Calculated properties

| Formula | Space group | System | Method | Calculated lowest direct band-gap energy E$_{dir}$ [eV] | observed |
|---|---|---|---|---|---|
| CdSiBr$_6$ | No. 148 | - | DFT-HSE06 | 2.204 | - |
| CaCu2Se2 | P-3m1 | - | vdW-DF-C09 | 0.946 | - |
| NO$_2$ | No. 2 | P = 8 GPa | HSE06+D3 | 3.749 | - |
| AlGa3Se4Te2 | Cm | - | GW (G0W0@HSE06) | 2.308 | - |
| In$_5$Ga$_2$P$_5$As$_2$ | No. 160 | +0.75% (0001) biaxial strain | DFT-r2SCAN | 0.499 | - |
| BN | No. 42 | [001], [010] shear strain component = +5.4% | DFT-HSE06 | 5.947 | BN (hexagonal (h-BN), P63/mmc): smallest direct gap = 6.4 eV (film, 300 K, photocurrent spectroscopy) |
| Ga3AlNAs3 | Pmm2 | - | HISS | 1.231 | - |
| cubic antiperovskite Mg$_3$NSb | - | P = 15 GPa | TM | 0.769 | Mg3NSb (Pm-3m): smallest direct gap = 1.3 eV (film, 295 K, optical absorption onset) |